DFT results

CsRb₃Au₇Sn₂ (No. 160) / PBEsol / theoretical density: 8.545 g/cm³ / mean NN distance: 2.924 Å / a: 6.829 Å / lattice parameter c: 28.95 Å / average distance between Cs and its 17 nearest neighbours: 3.870 Å / average distance between Rb and its 17 nearest neighbours: 3.917 Å
ZrNb3C4 (R-3m), neutral Nb vacancy (site 1 of 2), 32-atom cell, from the pure elements / PBEsol / defect formation enthalpy ΔH_f: 6.3 eV
(11-20) NiAs-type zirconium monotelluride surface (No. 194), 5.5 Å thick film / PBEsol / E_surf: 1.1 J/m^2
TeSe2 (P43212), neutral Se-on-Te antisite, 24-atom cell, Se-rich / PET-MAD-S 1.6+D3(BJ) (machine-learned potential) / defect formation enthalpy ΔH_f: 0.9 eV
magnesium carbonate (MgCO₃) (No. 62), (110) facet, 7.0 Å thick film / LDA / theoretical direct band gap: 3.565 eV
CuAlTe2 (I-42d), (110) surface, 8.5 Å film / PBE+D3(BJ) / theoretical direct band gap: 1.181 eV [experiment: bulk CuAlTe2 (I-42d): band gap 2.06 eV]
(100) HfZrN surface (No. 31), 6.6 Å thick film / PBE / mean NN distance: 2.135 Å / film thickness (nucleus to nucleus): 4.762 Å / min. internuclear distance: 2.042 Å
FeCoNi (No. 156) / SevenNet-0 (machine-learned potential) / min. optical phonon freq. at Γ (imag. as negative): 78.04 cm^-1
GaAl₅P₃As₃ (No. 156) / B3LYP / theoretical largest E_g near the Fermi energy: 2.534 eV / theoretical HOMO-LUMO energy gap ΔE_HL: 2.534 eV
ordered Sn₀.₅Ge₀.₅O₂ (No. 113), bismuth dopant on a tin site, 1 out of 4 / PBE (remark: doubtful: it includes the strain energy of another functional's geometry) / energy of substitution: 2.9 eV
BaYCu₂O₅ (No. 123), cobalt dopant on a copper site, 1 out of 8 / SCAN (remark: doubtful: it includes the strain energy of another functional's geometry) / energy of substitution: -2.3 eV
Fe₂Co₂PtNi (No. 38) / MACE-MPA-0 (machine-learned potential) / average volume per atom: 12 Å³/atom
HfZrO4 (Pmmn), (100) surface, 5.4 Å film / PET-OMAD-S (machine-learned potential) / E_surf: 1.8 J/m^2
spinel magnesium indium oxide (No. 227), neutral magnesium-site vacancy, 28 atoms per supercell / WC / net spin magnetic moment per cell: 2 Bohr magnetons / largest single-site spin moment (m_max): 0.467 Bohr magnetons
hexagonal lanthanum oxysulfide, neutral interstitial hydrogen, 30 atoms per supercell / PBEsol (remark: doubtful) / largest single-site spin moment (m_max): 0.466 Bohr magnetons
(10-10) Mg₅In surface (No. 189), 14.4 Å thick film / PBEsol / E_surf: 0.8 J/m^2